Zn3H2Cl4 (space group Fdd2); HSE06 hybrid DFT; computed minimum direct band gap: 6.05 eV
CsRbAu2I6 (space group Cm); HSEsol; computed energy band gap: 1.3 eV
cesium tetraiodoaluminate (CsAlI₄) (space group #62); HSEsol; computed minimum direct band gap: 4.25 eV; theoretical density: 3.92 g/cc; E_hull (compound itself excluded from the hull): 16 meV atom⁻¹
K2Be2MnS4 (space group I222); r2SCAN meta-GGA; ΔH_f: -1.3 eV atom⁻¹
Y2V2O3S2 (space group I4/mmm), double counting: following, kelvin: 600; PBEsol+DMFT at 600 K, paramagnetic; DMFT bandgap E_g in the PM phase: 0.9 eV; largest long-time local moment (z component, paramagnetic DMFT): 2.7 Bohr magnetons; largest instantaneous local magnetic moment along one axis from DMFT: 2.88 Bohr magnetons
Cs2HfF6 (space group P-3m1); HSE06 hybrid DFT; computed energy band gap: 9.6 eV
MoKrI3 (space group P63/mmc), double counting: following, kelvin: 600; PBEsol+DMFT at 600 K; minimum of the magnetic-ion character at the VBM and at the CBM (DMFT, 0 if gapless or if the gap is set by a wide band): 0.0 %
KCuSe (space group #167); r2SCAN+rVV10; theoretical density: 3.55 g/cc; E_hull (compound itself excluded from the hull): 118 meV atom⁻¹; cohesive energy (E_coh): 3.28 eV atom⁻¹
vanadium monoxide (VO) (space group #63), transition: Néel; r2SCAN fit to orders; Curie-Weiss temperature from energy mapping: -2390 K
T′-La₂PdO₄; DFT (PBE); V/N: 15 Å³ per atom [experiment: volume 14.82 Å³/atom (diffraction)]
PbBiSe₂I (space group #160); rev-vdW-DF2; theoretical density: 7.13 g/cc; E_hull (compound itself excluded from the hull): 16 meV atom⁻¹
KTl₂GaF₆ (space group #12); HSE06 hybrid DFT; computed minimum direct band gap: 5.55 eV
YTh2HO5 (space group P3m1); HSE06 hybrid DFT; computed minimum direct band gap: 5.60 eV
LaTeI (space group #62), NM calculation; r2SCAN+rVV10; ΔH_f: -1.8 eV atom⁻¹
CsMoP2Te7 (space group C2); r2SCAN meta-GGA; theoretical density: 4.61 g/cc; E_hull (compound itself excluded from the hull): 226 meV atom⁻¹; cohesive energy (E_coh): 2.78 eV atom⁻¹
Pb₃Br₂ClF₃ (space group #67), NM calculation; r2SCAN meta-GGA; ΔH_f: -1.9 eV atom⁻¹